Computed values

HSEsol gives S at the O position in hexagonal lithium peroxide in P63/mmc, hexagonal (sublattice concentration 1/16) a computed width of the largest electronic gap close to EF of 3.286 eV and a computed energy gap between occupied and unoccupied states of 3.286 eV. As measured, undoped LiO (P63/mmc) has an optical gap of 3.0 eV (powder, 295 K, UV/Vis diffuse reflectance).

PBE predicts that substitutional Fe in cubic cobalt (Co) in Fm-3m, cubic (sublattice concentration 1/27) has a DOS within ~0.4 eV of EF of 1.131 states/eV per atom, a spin polarisation in the vicinity of the Fermi level of -59.84 %, a total spin moment ms of the cell of 44.47 Bohr magnetons and a highest spin magnetic moment among all atomic sites of 2.485 Bohr magnetons.